## C15 yttrium dialuminide, +1% biaxial strain in the (001) plane
PET-MAD-S 1.6 (machine-learned potential) results
remark: without LO-TO splitting
maximum zone-center phonon frequency (no LO-TO splitting): 352 cm-1

## Ba3RhSbO7 (I4mm)
MACE-MPA-0 (machine-learned potential) results
polycrystalline shear modulus in the Voigt-Reuss-Hill approximation: 45.68 GPa
Young's modulus (Voigt–Reuss–Hill average): 118.4 GPa
elastic stiffness coefficient c<sub>11</sub>: 174.9 GPa
elastic stiffness coefficient c<sub>12</sub>: 67.68 GPa
elastic stiffness coefficient c<sub>13</sub>: 69.61 GPa
elastic stiffness coefficient c<sub>33</sub>: 121.1 GPa

## AgLaNCl (R3m), +3% biaxial strain in the (0001) plane, other dimensions held
HSE06@PBE results
theoretical E<sub>g</sub>: 2.72 eV

## BiSc<sub>2</sub>N<sub>3</sub> (Immm)
MACE-MPA-0 (machine-learned potential) results
cell volume per atom: 13.5 A^3/atom

## CaAl<sub>2</sub>TiO<sub>6</sub> (I-42m)
RPBE results
cell volume per atom: 10.1 A^3/atom

## rock-salt strontium sulfide
DFT-PBE results
remark: without LO-TO splitting
maximum zone-center phonon frequency (no LO-TO splitting): 174 cm-1
measured: zone-centre TO phonon = 185 cm⁻¹

## osbornite (titanium nitride), +1% uniaxial strain along [110], other dimensions held
PET-OMAD-S (machine-learned potential) results
remark: without LO-TO splitting
maximum zone-center phonon frequency (no LO-TO splitting): 536 cm-1

## Pb<sub>2</sub>HfTiO<sub>6</sub> (P4/mmm)
DFT-HSE06 results
theoretical direct gap E<sub>g</sub>,dir: 2.817 eV

## CaZrMn<sub>2</sub>Co<sub>2</sub> (Imm2), +2% biaxial strain in the (001) plane, other dimensions held
DFT (LDA) results
theoretical E<sub>g</sub>: 0.00 eV

## Si2CGe (P3m1)
PET-OMat-S (machine-learned potential) results
formation energy: 0.36 eV/atom

## Ge<sub>7</sub>Si<sub>3</sub> (R3m), +0.5% biaxial strain in the (11-20) plane
DFT-PBE results
lattice parameter c: 49.22 Å
density: 4.309 g/cm3
avg. NN distance r<sub>NN</sub>: 2.437 Å
shortest Ge–neighbor distance in the first coordination shell: 2.436 Å
first-shell Ge bond distance (max.): 2.502 Å
out-of-plane strain normal to (11-20): -0.204 %

## breithauptite (NiSb) (P63/mmc)
rSCAN results
cell volume per atom: 17.1 A^3/atom
measured: volume = 17.22 Å³/atom (diffraction)

## sodium hexafluorophosphate (NaPF<sub>6</sub>) (Fm-3m)
GW (G0W0@PBE) results
theoretical E<sub>g</sub>: 12.35 eV

## AgBS2 (I-42d)
DFT-PBE results
cell volume per atom: 16.4 A^3/atom

## AgCuTcCl6 (R3, rhombohedral)
rVV10 results
a-axis lattice constant: 6.292 Å
lattice parameter c: 17.39 Å
density: 4.029 g/cm3
avg. NN distance r<sub>NN</sub>: 2.337 Å

## NaBaZrBiO<sub>6</sub> (F-43m), +1.2% biaxial strain in the (001) plane
PET-MAD-S 1.6+D3(BJ) (machine-learned potential) results
cell volume per atom: 14.6 A^3/atom

## HfTi<sub>3</sub>Si<sub>4</sub> (Pmmm)
DFT (LDA) results
density of states within about 0.2 eV of the Fermi energy: 0.532 states/eV per atom

## titanium monosilicide (TiSi) (Cmmm), +1.5% uniaxial strain along [001]
DFT (LDA) results
theoretical E<sub>g</sub>: 0.00 eV
measured: unstrained TiSi (Pnma): band gap = 0 eV (metallic, no gap)

## Sc3CoC4 (Immm)
PET-OMat-S (machine-learned potential) results
cell volume per atom: 11.1 A^3/atom
measured: volume = 11.11 Å³/atom (293 K, diffraction)

## HfZr<sub>2</sub>TiO<sub>8</sub> (P2), P2 order with 25% unlike pairs
DFT-PBEsol results
energy measured from that of the C222 ordering with an unlike-pair fraction of 100%: 0.398 meV/atom

## Ba<sub>2</sub>PbTiO<sub>6</sub> (Pmm2), -3.6% uniaxial strain along [100]
PBE0 results
theoretical direct gap E<sub>g</sub>,dir: 2.760 eV

## RuTe2 (Pa-3)
DFT-PBE results
polycrystalline shear modulus in the Voigt-Reuss-Hill approximation: 77.29 GPa
Young's modulus (Voigt–Reuss–Hill average): 189.1 GPa
elastic stiffness coefficient c<sub>11</sub>: 246.5 GPa
elastic stiffness coefficient c<sub>12</sub>: 47.53 GPa
elastic stiffness coefficient c<sub>44</sub>: 65.23 GPa
ν (Hill average): 0.223

## sulfur (S) (P3<sub>2</sub>21), at 3 GPa
revPBE+D3 results
cell volume per atom: 20.2 A^3/atom
measured: S (Fddd) at ambient pressure: volume = 26.15 Å³/atom (293 K, diffraction)

## NaYBi<sub>6</sub> (P4/mmm), -2% biaxial strain in the (001) plane
revPBE results
remark: doubtful: it relaxed to a cell whose proportions differ from the given one's by over 8%
cell volume per atom: 31.7 A^3/atom

## FeZnAsCl (Cm), on the lattice of MnZnAsCl
PBE+D3(BJ) results
maximum local spin moment: 3.213 μ_B

## GeSi<sub>2</sub> (Cm), -1% uniaxial strain along [100]
HSE06@PBE results
theoretical E<sub>g</sub>: 0.84 eV

## RbTlTe (Pnma)
PET-MAD-S 1.6 (machine-learned potential) results
cell volume per atom: 42.4 A^3/atom

## NaLiTaNbO<sub>6</sub> (R3)
SevenNet-0 (machine-learned potential) results
polycrystalline shear modulus in the Voigt-Reuss-Hill approximation: 50.02 GPa
Young's modulus (Voigt–Reuss–Hill average): 128.1 GPa
elastic stiffness coefficient c<sub>11</sub>: 167.9 GPa
elastic stiffness coefficient c<sub>12</sub>: 50.59 GPa
elastic stiffness coefficient c<sub>13</sub>: 62.42 GPa
elastic stiffness coefficient c<sub>33</sub>: 191.8 GPa

## SnSiO<sub>4</sub> (Pmn2<sub>1</sub>), -1% biaxial strain in the (001) plane
rigid-ion Morse (force field) results
strain energy per atom: 2.521 meV/atom
mean biaxial stress (tension positive): -4.051 GPa

## Mg2TiSiO6 (R3)
RPBE results
formation energy: -2.58 eV/atom

## zircon-type LuPO4 (I41/amd)
DFT-r2SCAN results
cell volume per atom: 11.5 A^3/atom
measured: volume = 11.44 Å³/atom (298 K, diffraction)

## β-Sn3N4 (P63/m)
DFT-PBE results
compression modulus: 108 GPa
measured: Sn3N4 (γ, spinel, Fd-3m): bulk modulus = 149 GPa (equation of state)